Crystal; Space group; System; Theory; Remark; Computed band-gap energy [eV]; measured
kesterite Cu2ZnSnS4; -; geometry: r2SCAN; HSE06 with spin-orbit coupling; -; 1.31; -
red bronze KMo3O9; -; cell and ions relaxed in r2SCAN+U; r²SCAN0; -; 1.81; -
CaZnOS; P63mc; -; r²SCAN+D3; -; 3.47; band gap = 4.27 eV (powder, diffuse reflectance)
double perovskite Cs2NaFeCl6; Fm-3m; on the r2SCAN+U+rVV10 structure; HISS; -; 3.89; optical gap = 2.1 eV (roughly, at room temperature, by optical absorption and photoluminescence, on a single crystal)
hexagonal PbFe12O19; P63/mmc; cell and ions relaxed in r2SCAN+U; mBJ; -; 2.01; band gap = 2.3 eV (n-type electrode)
rock-salt LiBr; Fm-3m; on the r2SCAN structure; HISS; -; 6.78; band gap = 7.6 eV (rock salt, mostly low-temperature values)
orthorhombic Cs2Cd3Te4; Ibam; -; PBE0; -; 3.06; band gap = 2.45 eV (single crystal, direct, undoped)
monoclinic KZn4(BO3)3; P2/c; -; r²SCAN; -; 3.41; -
monoclinic K2CuGa3Se6; C2/c; -; r²SCAN; -; 1.60; -
tetragonal ZnSnSb2; I-42d; -; r²SCANh; -; 0.63; band gap = 0.4 eV
hexagonal RbSc(SeO3)2; P63mc; -; HSE; -; 6.00; optical gap = 4.9 eV (298 K, UV-vis diffuse reflectance)
monoclinic Ba2V4Te3O18; C2/c; geometry: r2SCAN; PBE0; -; 4.94; -
NaCl-type KI; -; -; HSE06, corrected for spin-orbit coupling; -; 4.53; band gap = 6.3 eV
calcite-type GaBO3; -; geometry: r2SCAN; evGW0; -; 7.58; -
anatase TiO2; I41/amd; -; r²SCAN+rVV10; -; 2.51; band gap = 3.25 eV (anatase)
brunogeierite (Fe2GeO4); -; cell and ions relaxed in r2SCAN+U; G₀W₀@HSE06; -; 2.55; optical gap = 2.3 eV (spinel, single crystal, approximate, optical absorption edge)
ErCl3; C2/m; -; MS2; 4f levels left out; 5.47; -
monoclinic K2CuIn3Se6; C2/c; based on the r²SCAN-rVV10 crystal structure; CAM-B3LYP; -; 4.38; -
monoclinic CsBi4Te6; C2/m; -; revTPSS; -; 0.46; band gap = 0.1 eV (powder, 295 K, infrared diffuse reflectance)
hexagonal perovskite Ba5Nb4O15; -; -; HSE; -; 4.25; band gap = 3.59 eV (powder, UV-vis diffuse reflectance)
orthorhombic K2PdSe10; Pbam; -; rev-vdW-DF2; -; 0.58; -
orthorhombic LaGaO3; Pnma; geometry: r2SCAN; HISS; -; 6.47; band gap = 4.4 eV (orthorhombic perovskite)
orthorhombic CsPbI2Br; Pnma; -; GGA-PBE; -; 1.91; -
monoclinic H4B2O4; P21/c; -; RPBE; it relaxed far from the starting structure; 5.00; -